CrB-type NbB (space group Cmcm), -1% uniaxial strain along [010] / DFT (PBE) / density of electronic states g(E) within roughly 0.2 eV on either side of the Fermi level 0.230 states/eV per atom / average electron speed at the Fermi level 5.881 10⁵ m/s
Nb3Ag (space group Pm-3m) / r2SCAN meta-GGA / formation enthalpy 0.27 eV per atom
TiTaGe2 (space group R-3m) / r2SCAN meta-GGA / formation enthalpy -0.27 eV per atom
rhombohedral BY2 (space group R-3m) / r²SCAN+rVV10 / calculated E_gap 0.00 eV
hexagonal B2Re (space group P63/mmc), ε_[0001] = +0.5%, uniaxial / PET-OMAD-S (machine-learned potential) / volume 9.0 Å³/atom [lab value: unstrained B2Re (P63/mmc): volume = 9.08 Å³/atom (diffraction)]
cubic Cu2LiZn (space group Fm-3m) / PET-OMAD-S (machine-learned potential) / volume 12.1 Å³/atom
cubic Cr3W (space group Fm-3m) / PET-OMAD-S (machine-learned potential) / Hill-averaged shear modulus GH 98.46 GPa / polycrystalline Young's modulus (Hill) 262.6 GPa / highest Γ-point phonon frequency of the simulation cell 292.0 1/cm / mixing energy relative to Cr and W in the Im-3m structure 58.69 meV atom⁻¹ / isotropic Poisson ratio (VRH) 0.333 / polycrystalline longitudinal sound velocity 5.878 km/s
ScAlN2 (space group R3m) / DFT (PBEsol) / volume 12.4 Å³/atom
B2 AuZn (space group Pm-3m), under uniaxial strain of +1% in the [111] direction, other dimensions fixed / PBE+D3 / density of electronic states g(E) within roughly 0.2 eV on either side of the Fermi level 0.239 states/eV per atom / average electron speed at the Fermi level 15.19 10⁵ m/s / ħω_p (directional average) 9.379 eV / bare in-plane plasma frequency ωp,ab 9.353 eV / c-axis unscreened plasma energy 9.431 eV / mean ρ0 × λ over crystal directions 8.284 10⁻¹⁶ Ω m²
Sc3PbSe4 (space group Pm-3m) / DFT (PBEsol) / formation enthalpy -1.22 eV per atom
B1 OZn, 6 GPa / GW (G0W0@PBE) / calculated direct gap Eg,dir 3.753 eV [lab value: OZn (P63mc) at ambient pressure: band gap = 3.2 eV (300 K)]
HfTiB4 (space group Pmmm) / MS2 / calculated E_gap 0.00 eV